First-principles data

InLa<sub>2</sub>Si (P4/mmm)
functional: PBEsol
resistivity times mean free path, ρλ (mean over directions): 17.84 10⁻¹⁶ Ω m²
resistivity times mean free path, ρλ (in the basal plane): 17.66 10⁻¹⁶ Ω m²
resistivity times mean free path, ρλ (along c): 18.23 10⁻¹⁶ Ω m²
Poisson's ratio (Hill average): 0.287
longitudinal speed of sound in a polycrystal: 3.955 km/s
transverse speed of sound in a polycrystal: 2.160 km/s

Cd<sub>5</sub>HgS<sub>4</sub>Te<sub>2</sub> (R3)
functional: r²SCAN
remark: without LO-TO splitting
highest zone-center phonon frequency: 272 cm⁻¹

PdAuCuIn (P-1)
functional: r²SCAN
volume: 16.0 Å³ per atom

Cu<sub>2</sub>Hf (P6/mmm)
functional: LDA
density of states within about 0.2 eV of the Fermi level: 0.472 states/eV per atom
mean Fermi velocity: 4.658 10⁵ m/s

GaPt<sub>2</sub>TiLa (I-4m2)
functional: vdW-DF-cx
volume: 19.7 Å³ per atom

AgAcOTe (P4/nmm)
functional: MACE-MPA-0+D3(BJ) (machine-learned potential)
volume: 22.1 Å³ per atom

Sc2Zr2FeRuCo2 (I4mm)
functional: PBEsol
density of states within about 0.2 eV of the Fermi level: 0.417 states/eV per atom

wurtzite indium phosphide (P6<sub>3</sub>mc), [11-20] axis strained uniaxially by -0.8%
functional: r²SCAN
theoretical smallest direct gap: 1.074 eV
lab value: InP (P63mc): band gap 1.42 eV (nanostructure, 300 K, photoluminescence)

Na3LiSr2O4 (Cm), +1% biaxial strain in the (100) plane
functional: PBEsol
remark: without LO-TO splitting
highest zone-center phonon frequency: 458 cm⁻¹

BiGa<sub>2</sub>Sr (P4/mmm)
functional: PET-MAD-S 1.6 (machine-learned potential)
remark: without LO-TO splitting
highest zone-center phonon frequency: 148 cm⁻¹

W<sub>2</sub>Sr<sub>3</sub>O<sub>9</sub> (R-3m), constrained to the Ba<sub>3</sub>W<sub>2</sub>O<sub>9</sub> lattice
functional: SOGGA
theoretical smallest direct gap: 2.442 eV

HgBeZn2S4 (R3m)
functional: PBEsol
elastic Debye temperature: 303.2 K

GaAl<sub>2</sub>Ag<sub>3</sub>Au<sub>3</sub>Y<sub>3</sub> (Imm2)
functional: r²SCAN+SOC
density of states within about 0.4 eV of the Fermi level: 0.353 states/eV per atom

Zn4SeS2Te (Cm), +1.2% uniaxial strain along [100]
functional: PBEsol
energy relative to the unstrained cell: 0.772 meV/atom
uniaxial stress, positive in tension: 0.935 GPa

BaCO<sub>3</sub> (barium carbonate) (R32)
functional: PBEsol
volume: 16.8 Å³ per atom
lab value: BaCO3 (Pnma): volume 15.19 Å³/atom (diffraction)

CuPt3 (Pmmm)
functional: r²SCAN+rVV10
remark: doubtful: it includes the strain energy of another functional's geometry
formation energy: -0.07 eV per atom

SnCaTe<sub>2</sub> (C2/m)
functional: HSE06
theoretical band gap: 0.53 eV

ordered InAs<sub>0.75</sub>Sb<sub>0.25</sub> (R3m)
functional: PET-OMat-S (machine-learned potential)
volume: 31.4 Å³ per atom

Sn<sub>2</sub>NiMn<sub>5</sub>N<sub>2</sub> (I4/mmm)
functional: r²SCAN
formation energy: -0.23 eV per atom

InCu<sub>5</sub>F<sub>8</sub> (I-4)
functional: SevenNet-0 (machine-learned potential)
lowest optical phonon at the zone centre (negative if imaginary): -79.38 cm⁻¹

CdLi<sub>4</sub>N<sub>2</sub> (R-3m)
functional: MS1
volume: 10.8 Å³ per atom

antifluorite magnesium silicide, [001] axis strained uniaxially by -3.6%
functional: r²SCAN
energy relative to the unstrained cell: 10.85 meV/atom
uniaxial stress, positive in tension: -4.608 GPa

ZnBeSi<sub>2</sub>As<sub>4</sub> (I-4)
functional: optB88-vdW
hole mass (harmonic mean over directions): 0.194 m_e

ordered Si<sub>1.5</sub>Ge<sub>1.5</sub>N<sub>4</sub> (Cc)
functional: GAM
remark: doubtful: it includes the strain energy of another functional's geometry
formation energy: -0.38 eV per atom